First-principles data

ordered W0.25Mo0.75N (P-6m2, No. 187) (+3.38% shear, axes [11-20] and [1-100]) was studied in WC, where its theoretical band gap equals 0.00 eV.
3R-tungsten disulphide (R3m, No. 160) (uniaxially strained by +0.8% along [11-20]) was studied in optB88-vdW, where its theoretical band gap equals 1.03 eV. As measured, unstrained WS2 (3R, R3m) has an optical gap of 2.07 eV.
cubic BaTiO3 (Pm-3m) (+2.25% shear strain between [001] and [110]) was studied in DFT-PBEsol, where its theoretical band gap equals 1.67 eV. As measured, unstrained BaTiO3 (Pm-3m) has a band gap of 3.41 eV (thermal gap from high-temperature equilibrium conductivity (above 600 C), conductivity minimum vs PO2).
Within HSEsol, AlGaSc2O6 (P-6m2, No. 187) is found to have a theoretical band gap of 4.92 eV.
CaAl2Si2-type BaCd2As2 (P-3m1) was studied in HSE06@PBE, where its theoretical band gap equals 0.93 eV. In the lab, BaCd2As2 (P-3m1) shows a band gap of 0.4 eV (CaAl2Si2-type trigonal, ceramic, four-probe electrical resistivity versus temperature).
Within HSE06+D3(BJ)-ATM, LaF3 (lanthanum trifluoride) (Pnma, No. 62) (uniaxially strained by -1% along [100]) is found to have a theoretical band gap of 9.70 eV. As measured, unstrained LaF3 (P-3c1) has an optical gap of 10.1 eV (295 K, synchrotron VUV absorption edge).
MnBr2 (C2/m) (+4.5% shear strain between [010] and [001]) was studied in HSEsol, where its theoretical band gap equals 4.30 eV. In experiments on MnBr2 (P-3m1), the band gap is 5.1 eV (film, 2 layers, 1.7 K, scanning tunnelling spectroscopy).
Within DFT-PBEsol, Pb2Rh3S2 (R-3m, No. 166) ((0001) in-plane biaxial strain of -2%) is found to have a theoretical band gap of 0.00 eV.
Na2O (disodium oxide) (Pn-3m, No. 224) (under 2 GPa pressure) was studied in WC, where its theoretical band gap equals 0.74 eV.
Within GW (G0W0 from PBE), rock-salt calcium sulphide (Fm-3m, No. 225) is found to have a theoretical band gap of 4.19 eV. In experiments on it, the band gap is 4.41 eV.
Within HSE06@PBE, hexagonal potassium antimonide is found to have a theoretical band gap of 0.98 eV. In experiments on it, the band gap is 1.1 eV (hexagonal, Na3As type, n-type).
AlScLa2O6 (R-3, No. 148) ((0001) in-plane biaxial strain of +1.6%) was studied in HSEsol, where its theoretical band gap equals 6.01 eV.
HAsO3 (metaarsenic acid) (R-3, No. 148) was studied in RPBE+D3, where its theoretical band gap equals 2.81 eV.
Ti4Cr3N7 (C2/m) was studied in HSE03, where its theoretical band gap equals 0.00 eV.
ordered GeTe0.5Se0.5 (Pmc21, No. 26) was studied in rVV10, where its theoretical band gap equals 0.55 eV.
Ba2ZrSnO6 (Fm-3m) was studied in optB88-vdW, where its theoretical band gap equals 3.82 eV. As measured, BaZr0.5Sn0.5O3 (alloy, Pm-3m) has a band gap of 4.2 eV (UV-vis diffuse reflectance at room temperature).
cubic magnesium hexafluorozirconate (under 10 GPa pressure) was studied in PW91, where its theoretical band gap equals 7.17 eV.
Within DFT-PBEsol, GaVO4 (gallium vanadate) (Cmmm, No. 65) is found to have a theoretical band gap of 0.40 eV.
Within DFT-PBEsol, TaW (Cmmm) (-3% uniaxial strain along [100]) is found to have a theoretical band gap of 0.00 eV.
Within DFT-PBEsol, a 2D form of ReMoWS6 (uniaxial strain of -1.2% in the sheet plane, transverse to the shortest primitive vector) is found to have a theoretical band gap of 0.00 eV.
Within DFT-PBEsol, In2Ga2Sb3As (R3m) is found to have a theoretical band gap of 0.00 eV.
Within BLYP, PbSn2Si (P-4m2, No. 115) is found to have a theoretical band gap of 0.00 eV.
Within PBE0, ZnMg2O3 (P-3m1, No. 164) (uniaxially strained by -3.6% along [0001]) is found to have a theoretical band gap of 5.59 eV.
Within PBE0@PBE, HfGeSi4N8 (R3m) (-2% biaxial strain in the (10-10) plane) is found to have a theoretical band gap of 3.49 eV.
Within DFT-r2SCAN, Nb2TaP3 (Cm, No. 8) is found to have a theoretical band gap of 0.00 eV.
In4NAsSb2 (R3m, No. 160) was studied in DFT (LDA), where its theoretical band gap equals 0.00 eV.
ordered Ge0.625Si0.375 (P3m1, No. 156) was studied in GFN1-xTB (tight binding), where its theoretical band gap equals 0.20 eV.
Within DFT (LDA), HgPbSeTe (R3m, No. 160) is found to have a theoretical band gap of 0.17 eV.
Within revPBE+D3(BJ), a 2D form of Bi5SbSeTe8 (in-plane ε_xx = ε_yy = +2%) is found to have a theoretical band gap of 0.57 eV.
Within vdW-DF-cx, PdSe2 (Pa-3) (+3% biaxial strain in the (010) plane) is found to have a theoretical band gap of 0.00 eV. When unstrained PdSe2 (layered pentagonal, Pbca) is measured, the band gap is 0.49 eV (300 K, photoconductor spectral response).
Within DFT-PBEsol, Al2ZnNiZr2 (C2/m, No. 12) is found to have a theoretical band gap of 0.00 eV.
Within PBE0@PBE, AlGa4YN6 (P3m1, No. 156) is found to have a theoretical band gap of 3.53 eV.